formula  symmetry  method  remark  V/N [Å^3/atom]  expt.
RbTlIn2Cl4  P2/m  r2SCAN meta-GGA  -  33.6  -
high-temperature BaGeO3  -  rigid-ion Morse (force field)  -  17.6  -
AuAsTe  Pca21  HSE06+D3  -  25.7  -
rhombohedral Ga4Al2N3As3  R3  SevenNet-l3i5 (machine-learned potential)  -  16.8  -
Y12SiGeTe6Se4  C2/m  DFT (PBEsol)  -  25.8  -
tetragonal Rb2NaLiTe2  P-4m2  r2SCAN meta-GGA  -  35.2  -
CdTe  Pnma  r2SCAN meta-GGA  -  34.9  CdTe (F-43m): volume 34.01 Å³/atom (diffraction)
monoclinic Nb4SeS11  Pm  rev-vdW-DF2  -  18.8  -
orthorhombic Ta3NbS8  Imm2  r2SCAN+D3(BJ)  -  19.2  -
In3TiSn2O6  C2/m  r2SCAN meta-GGA  -  15.2  -
K2HfZrO6  Cm  r2SCAN meta-GGA  -  14.3  -
InVO4  Cmcm  LDA+U  -  13.2  volume 13.53 Å³/atom (diffraction)
tetragonal Ag2GaBS4  I-4  PET-MAD-S 1.6 (machine-learned potential)  -  18.8  -
monoclinic Mg2IrZn2  C2/c  DFT (PBEsol)  -  15.4  -
monoclinic CaP2  P2_1/m  r2SCAN meta-GGA  -  20.4  -
monoclinic Ag2Zn2TeO6  C2/m  MACE-MPA-0 (machine-learned potential)  -  14.9  -
MgZn5STe3Se2  Pm  DFT (PBEsol)  -  25.2  -
monoclinic Sc2Sb2S3Te3  Pm  r2SCAN+D3(BJ)  -  27.4  -
monoclinic ScO2  C2/m  DFT (PBEsol)  -  10.4  -
orthorhombic Ag2Al  Fmmm  EAM (force field)  doubtful: it relaxed to a cell whose proportions differ from the given one's by over 8%  17.5  -
Nb2RuAl3  P63/mmc  MACE-MPA-0 (machine-learned potential)  -  15.9  -
orthorhombic In3Al2PAs4  Imm2  HSE06 hybrid DFT  -  25.5  -
monoclinic Cd4Sn3GeAs8  C2  PET-MAD-S 1.6 (machine-learned potential)  -  27.6  -
Sc3URe8  P3m1  r2SCAN meta-GGA  doubtful  17.5  -
monoclinic FeTeO3F  P2_1/c  HSE06 hybrid DFT  not the ground state  13.5  volume 13.11 Å³/atom (293 K, diffraction)
tetragonal BaAg2Sb2  P4/nmm  DFT (PBEsol)  -  26.1  -
monoclinic CsZnBr3  C2/m  SevenNet-l3i5 (machine-learned potential)  -  40.7  -
Al3B3N3SbP2  P31m  MACE-MPA-0 (machine-learned potential)  -  12.7  -
monoclinic Nb2Ni  C2/m  optPBE-vdW  -  15.7  -
tetragonal Ti4CuGa5  P4/m  PET-OMat-S (machine-learned potential)  -  15.4  -
Ca2Pd3  Cmce  DFT (PBEsol)  -  20.6  -
orthorhombic MnV2WO8  Cmmm  r2SCAN meta-GGA  -  10.5  -